Task: estimate the PET-OMAD-S (machine-learned potential) result for potassium lutetium sulfide (R$\bar{3}$m).
Answer: V/N 24.1 A^3/atom
Experimentally, it has a volume of 24.61 Å³/atom (301 K, diffraction).

Task: estimate the r2SCAN result for Ag2ZnGeSe2Te2 (C2).
Answer: V/N 27.6 A^3/atom

Task: estimate the N12 result for Cs2NaLuCl6 double perovskite (Fm-3m).
Answer: V/N 30.4 A^3/atom

Task: estimate the TM result for L10 CoPt (P4/mmm).
Answer: V/N 13.1 A^3/atom
Measurements on it find a volume of 13.34 Å³/atom (diffraction).